DFT results

PET-OMat-S (machine-learned potential) predicts that V4Co5P5 in I-4 has a volume of 13.3 Å³ per atom. r²SCAN predicts that Ge5Si4C in Imm2 (at 10 GPa) has a volume of 17.6 Å³ per atom. PET-OMat-S (machine-learned potential) predicts that alpha-tellurium dioxide has a volume of 15.8 Å³ per atom. Experiment gives TeO2 (P41212) a volume of 14.66 Å³/atom (diffraction). PBEsol predicts that Mg₂Ni₃Si Laves phase (uniaxially strained by -1% along [0001]) has a volume of 12.8 Å³ per atom. TM gives LiYPo2 in R-3m a volume of 29.7 Å³ per atom. r²SCAN predicts that rhombohedral CuO₃Sc in R3̄c has a volume of 9.9 Å³ per atom. rSCAN predicts that Mg2C3 in Pnnm has a volume of 12.4 Å³ per atom. HSEsol predicts that ζ-FeZn₁₃ has a volume of 13.9 Å³ per atom. As measured, it has a volume of 14.66 Å³/atom (293 K, diffraction). r2SCAN+rVV10 gives triclinic C₁₄H₁₂N₂O₄ in P1̄ (ε_biax = +1.6% in the (001) plane) a volume of 9.1 Å³ per atom. Experiment gives unstrained C14H12N2O4 (P-1) a volume of 9.71 Å³/atom (173 K, diffraction). PBEsol gives monoclinic Ge₂Pt₃Si₂Zr in Pm a volume of 16.5 Å³ per atom. r²SCAN predicts that ScCu2O4 in I41/a has a volume of 9.9 Å³ per atom. r²SCAN gives tetragonal AuCs₂H₅ in I4mm a volume of 23.2 Å³ per atom. BLYP gives PtNi3Ge4 in Pm (+4.5% uniaxial strain along [010]) (remark: doubtful: it relaxed to a cell whose proportions differ from the given one's by over 8%) a volume of 16.2 Å³ per atom. SevenNet-l3i5 (machine-learned potential) gives Cu5AuSn2 in Amm2 (-0.75% biaxial strain in the (001) plane) a volume of 15.5 Å³ per atom. r²SCAN predicts that tetragonal MoTi₄ in I4/m (uniaxially strained by +1% along [100]) has a volume of 16.9 Å³ per atom. SevenNet-0 (machine-learned potential) gives orthorhombic GeMn₄Si₃Sr₂ in Amm2 (pressure: 6 GPa) a volume of 16.8 Å³ per atom. SOGGA predicts that orthorhombic Hg₂MgTe₅Zn₂ in C222₁ has a volume of 31.2 Å³ per atom. r²SCAN gives MAX-phase CGaV₂ (ε_biax = +1.2% in the (101̄0) plane) a volume of 12.0 Å³ per atom. HSE06 predicts that rhombohedral Pb₂S₅Zn₃ in R3m (pressure: 1.5 GPa) has a volume of 24.4 Å³ per atom. HSE06+D3(BJ) gives laitakarite (Bi4Se3) in R-3m (+1% biaxial strain in the (10-10) plane) a volume of 29.0 Å³ per atom. In experiments on unstrained Bi4Se3 (R-3m), the volume is 30.08 Å³/atom (diffraction). r2SCAN+D3(BJ) predicts that S in P21/c (+1% biaxial strain in the (010) plane) has a volume of 24.5 Å³ per atom. Experimentally, unstrained S (P21/c) has a volume of 26.50 Å³/atom (diffraction). MACE-MPA-0 (machine-learned potential) gives simple cubic barium bismuthate a volume of 17.3 Å³ per atom. As measured, BaBiO3 (C2/m) has a volume of 16.51 Å³/atom (diffraction). PBEsol gives orthorhombic MoNbW₅ in Fmm2 (ε_biax = +1% in the (010) plane) a volume of 16.0 Å³ per atom. PBEsol predicts that alpha-NbO2 in I41/a has a volume of 11.6 Å³ per atom. Experiment gives NbO2 (I41/a) a volume of 11.71 Å³/atom (diffraction).